Compound, Symmetry, System, Theory, Remark, Result, experiment
LiC, Immm, -, PBEsol, -, Hill-averaged shear modulus G_H 29.76 GPa; Young's modulus E in the Hill approximation 72.90 GPa; VRH Poisson's ratio 0.225; aggregate compressional wave velocity V_P 7.788 km/s; shear sound speed (polycrystalline) 4.639 km/s, -
LiInO2, I41/amd, +2% biaxial strain in the (001) plane, PBE+D3, doubtful, hole effective mass m_h* harmonically averaged over directions 1.397 m0, -
zincblende zinc sulfide, -, -, PET-MAD-S 1.6 (machine-learned potential), -, "average lattice thermal conductivity at 300 K 46.85 W/(m K); κ_l,avg (300 K, no isotope scattering) 54.48 W/(m K)", "thermal conductivity 0.26 W/(cm K) (zincblende, 300 K)"
beta-lithium antimonide, -, -, LDA, -, V/N 16.5 Å^3/atom, volume 17.64 Å³/atom (diffraction)